Calculated properties

Mg6O7Zn in #166, uniaxial strain ∥ [0001]: -0.8% by DFT-PBE => mean transverse strain 0.139 %
ordered SnSe1.25S0.75 in #8, +2% equibiaxial strain in (010) by PET-MAD-S 1.6 (machine-learned potential) => energy relative to the unstrained cell 5.121 meV/atom, mean in-plane stress, positive in tension 1.578 GPa
BiBr6Cs2Li in #225, uniaxial strain ∥ [111]: -1% by DFT-PBEsol => static permittivity 16.0
BaCaMgO6Te in #216 by DFT-PBEsol => theoretical band gap 2.40 eV
In4NPSb2 in #25 by PET-OMat-S (machine-learned potential) => lowest optical phonon at the zone centre (negative if imaginary) 32.17 cm⁻¹
Fe3Mn2 in #69, -1.2% equibiaxial strain in (001) by MEAM (force field) => volume 11.8 Å³ per atom
CuGaW2O8 in P2, +1.5% biaxial strain in the (001) plane by PET-MAD-S 1.6+D3(BJ) (machine-learned potential) => energy relative to the unstrained cell 3.282 meV/atom, mean in-plane stress, positive in tension 3.199 GPa
beta-silicon nitride, P63/m starting geometry by DFT-PBE (remark: without LO-TO splitting) => top optical phonon 1027 cm⁻¹ [expt.: highest zone-centre phonon 1045 cm⁻¹ (beta, ceramic, 300 K, micro-Raman)]
TaAs in P-6m2 by DFT-PBEsol => density of states within about 0.2 eV of the Fermi level 0.141 states/eV per atom
2H delafossite copper indium oxide by DFT-PBE => theoretical band gap 0.38 eV
W2Mo2S5Se3, sheet, +3.6% uniaxial strain in its plane, at right angles to a shortest lattice vector by DFT-PBEsol => mean electron mass 0.38 electron masses
GaAl3N4 in Cc by DFT-r2SCAN => density 4.030 g/cm³, mean distance to the nearest neighbour 1.892 Å, lattice constant a 6.248 Å, lattice constant b 10.82 Å, lattice constant c 5.927 Å, β of the conventional cell 121.8 °